DFT results

As measured, ZnSiO3 (C2/c) has a volume of 11.05 Å³/atom (diffraction). zinc metasilicate (ZnSiO3) (space group Cmme) was studied in DFT-r2SCAN, where its volume per atom equals 13.9 Å³/atom.

Within DFT-r2SCAN, GdHgPd6 (space group Fm-3m) is found to have a volume per atom of 16.7 Å³/atom.

Within DFT-r2SCAN, GaH6K2Na (space group Fm-3m) is found to have a volume per atom of 13.1 Å³/atom.

BrCl3CsZn (space group P1) was studied in DFT-r2SCAN, where its volume per atom equals 35.8 Å³/atom.

Within DFT-PBE, CrF5OV (space group P2_1) is found to have a volume per atom of 12.9 Å³/atom.

H8MnSc (space group I-4) (non-spin-polarized) was studied in DFT-r2SCAN, where its volume per atom equals 7.1 Å³/atom.

Within DFT-r2SCAN, CsLi5S3 (space group P4/nmm) is found to have a volume per atom of 19.0 Å³/atom.

CoGa2Mn5 (space group Pmn2_1) was studied in DFT-r2SCAN, where its volume per atom equals 13.8 Å³/atom.

Cr2MoRh6W (space group Amm2) was studied in DFT-r2SCAN, where its volume per atom equals 13.9 Å³/atom.

RbGaBr3 (space group Fm-3m) was studied in rev-vdW-DF2, where its volume per atom equals 32.2 Å³/atom.

Sc2VW2C5 (space group P-6m2) was studied in DFT-r2SCAN, where its volume per atom equals 10.7 Å³/atom.

Within r2SCAN+rVV10, GePdS (space group Pmn2_1) is found to have a volume per atom of 17.5 Å³/atom.

Ag2Au5In3Pt2 (space group P4/mmm) was studied in DFT-r2SCAN, where its volume per atom equals 17.8 Å³/atom.

Br5KSn2 (space group I4/mcm) was studied in HSEsol, where its volume per atom equals 30.8 Å³/atom.

AlOs2Ta5 (space group I4/mmm) was studied in DFT-PBE, where its volume per atom equals 16.7 Å³/atom.

Within DFT-r2SCAN, B4RuU (space group Cmmm) is found to have a volume per atom of 10.2 Å³/atom.

Measurements on CsCl (Fm-3m) find a volume of 43.24 Å³/atom (diffraction). rock salt cesium chloride was studied in DFT-r2SCAN, where its volume per atom equals 43.0 Å³/atom.

Measurements on MnMoO4 (C2/m) find a volume of 14.23 Å³/atom (diffraction). Within r2SCAN+U, manganese molybdate (MnMoO4) (space group F-43m) is found to have a volume per atom of 27.5 Å³/atom.

When UO2 (Fm-3m) is measured, the volume is 13.63 Å³/atom (diffraction). Within r2SCAN+U, uranium dioxide (UO2) (space group Cmc2_1) is found to have a volume per atom of 13.8 Å³/atom.

Within r2SCAN+rVV10, C2CoN4Ni (space group P-6m2) is found to have a volume per atom of 9.8 Å³/atom.

LaTe3 (space group Pm-3m) was studied in DFT-PBE, where its volume per atom equals 30.2 Å³/atom.

Measurements on Sb2Te2Se (R-3m) find a volume of 30.32 Å³/atom (302 K, diffraction). tetradymite-type Sb2Te2Se (space group R-3m) was studied in DFT-PBE, where its volume per atom equals 33.0 Å³/atom.

CsKO2 (space group Imm2) was studied in DFT-r2SCAN, where its volume per atom equals 23.1 Å³/atom.

CaIrP (space group P2_13) was studied in DFT-r2SCAN, where its volume per atom equals 19.7 Å³/atom.

Measurements on Dy2MgSi2 (P4/mbm) find a volume of 21.36 Å³/atom (diffraction). Within DFT-PBE, Dy2MgSi2 (space group P4/mbm) is found to have a volume per atom of 21.6 Å³/atom.

Within DFT-r2SCAN, K3Sn3SrTl (space group Cc) is found to have a volume per atom of 37.6 Å³/atom.

Within DFT-r2SCAN, Y3GaGe (space group Pnma) is found to have a volume per atom of 26.7 Å³/atom.

Within r2SCAN+U, potassium tetrafluorocobaltate(II) (K2CoF4) (space group I4/mmm) is found to have a volume per atom of 18.1 Å³/atom.

Pd2Se3Tl (space group P-3m1) was studied in DFT-r2SCAN, where its volume per atom equals 23.6 Å³/atom.

As measured, ZrS (P4/nmm) has a volume of 19.88 Å³/atom (diffraction). Within DFT-r2SCAN, rock salt zirconium monosulfide (space group Fm-3m) is found to have a volume per atom of 17.8 Å³/atom.

Cl4F2HfLi2 (space group I4/mmm) was studied in r2SCAN+rVV10, where its volume per atom equals 21.8 Å³/atom.

Ge2I2Te (space group R-3m) was studied in r2SCAN+rVV10, where its volume per atom equals 31.7 Å³/atom.